Simulation summary

We ran DFT-PBEsol on ZnVAlO4 [Imma, orthorhombic] and found that its volume is 9.9 Å³/atom. We ran DFT-PBEsol on InGaScP3 [P6_3mc, hexagonal] and found that its volume is 23.7 Å³/atom. When LaPtSi3 [Fmm2, orthorhombic] is calculated with DFT-PBEsol, the density of states within about 0.4 eV of the Fermi level is 0.306 states/eV per atom. We ran MACE-MPA-0+D3(BJ) (machine-learned potential) on ordered RhAsSe0.75S0.25 [Cm, monoclinic] and found that its bulk modulus is 163 GPa. We ran DFT (r2SCAN) on PtB [I4_1/amd, tetragonal] (constrained to the NiB lattice) and found that its density of states within about 0.2 eV of the Fermi level is 0.261 states/eV per atom. When MgTe [P42/mnm] is calculated with r2SCAN+SOC, the calculated band gap is 2.88 eV. When MgTe (zincblende, F-43m) is measured, the band gap is 3.4 eV (direct, low temperature). When InGa2BP4 [R3m, rhombohedral] is calculated with evGW0@r2SCAN, the calculated band gap is 0.95 eV. When In2CN2O2 [P6_3/mmc, hexagonal] is calculated with DFT-PBEsol, the shear modulus (Hill average) is 19.41 GPa, the Young's modulus (Hill average) is 55.68 GPa, the elastic constant C11 is 167.4 GPa, the elastic constant C12 is 133.6 GPa and the elastic constant C13 is 112.2 GPa. When GaAl3P3Sb [R3m] is calculated with optPBE-vdW, the formation energy is -0.48 eV/atom. We ran WC on ordered In0.75Ga0.25 [Pm-3m, cubic] and found that its density of states within about 0.2 eV of the Fermi level is 0.492 states/eV per atom and its mean Fermi velocity is 11.17 10⁵ m/s. We ran DFT (LDA) on Mo3Te2SSe3 [Cm, monoclinic] and found that its volume is 21.0 Å³/atom. We ran DFT-PBEsol on HfLi2 [P6/mmm, hexagonal] and found that its elastic Debye temperature is 264.1 K. When InGaZnO4 [R3m, rhombohedral] ((0001) biaxial strain, ε = -3%) is calculated with DFT (r2SCAN), the volume is 11.3 Å³/atom. When LiNb3O8 [Cm, monoclinic] (at 2 gigapascals) is calculated with PET-OMAD-S (machine-learned potential), the volume is 13.0 Å³/atom. When LiNb3O8 (P21/c) at ambient pressure is measured, the volume is 11.39 Å³/atom (diffraction). We ran DFT-PBEsol on MoIr2Ga [P4/mmm] and found that its bulk modulus is 285 GPa. We ran DFT-PBEsol on Sr2TiGeO6 [Fm-3m] and found that its bulk modulus is 187 GPa. We ran DFT (r2SCAN) on Ba4Pt2ZnCuSb4 [Imm2] (-1% uniaxial strain along [001]) and found that its longest distance from Sb to its first shell of neighbours is 2.710 Å and its mean transverse strain is 0.300 %. We ran DFT-PBEsol on CaSnF6 [P312] (at 8 GPa) and found that its volume is 12.9 Å³/atom. When Nb2Ni3RhAl6 [I4mm] is calculated with DFT (r2SCAN) (remark: without LO-TO splitting), the highest zone-center phonon frequency is 368 cm-1. We ran DD-r2SCANH on CdCN2 [R-3m, rhombohedral] and found that its calculated band gap is 4.36 eV. When ScAlGe [Cmcm, orthorhombic] is calculated with PET-OMat-S (machine-learned potential), the formation energy is -0.58 eV/atom. When 4H-SnS2 (ε = -3.6% along [11-20], all other strain components zero) is calculated with HSE06+D3(BJ), the calculated smallest direct gap is 2.389 eV. Experiment gives unstrained SnS2 (CdI2 type, P-3m1) a smallest direct gap of 2.88 eV (single crystal, forbidden direct transitions, optical absorption). When CdInAsS [R3m, rhombohedral] is calculated with DFT-PBEsol, the volume is 26.6 Å³/atom. We ran DFT-PBEsol on CsRb3AuBr3 [Amm2, orthorhombic] (remark: doubtful) and found that its hole mass (harmonic mean over directions) is 2.649 m_e. We ran DFT-PBEsol on Sr2Ru2NiIrAs4 [C222] and found that its density of states within about 0.2 eV of the Fermi level is 0.577 states/eV per atom. When Zr2Se [P63/mmc] (+1.5% biaxial strain in the (11-20) plane) is calculated with DFT (LDA) (remark: without LO-TO splitting), the highest zone-center phonon frequency is 240 cm-1. We ran TM on Pd7Co [Fm-3m] and found that its net magnetic moment is 0.61 μB/atom. We ran DFT-PBEsol on SnCd3SSe3 [R3m, rhombohedral] and found that its volume is 22.5 Å³/atom. We ran MACE-MPA-0 (machine-learned potential) on NiAu4 [I4/m, tetragonal] and found that its highest zone-centre vibration of the computed cell is 146.7 cm⁻¹. We ran DFT-PBEsol on La2InGe [P4/mmm, tetragonal] and found that its volume is 27.0 Å³/atom. When SrLiIn4Pd2 [Immm] is calculated with hybrid DFT (HSE06), the bulk modulus is 59 GPa. When AgMgRhH6 [F-43m, cubic] is calculated with r2SCAN+SOC, the volume is 8.6 Å³/atom.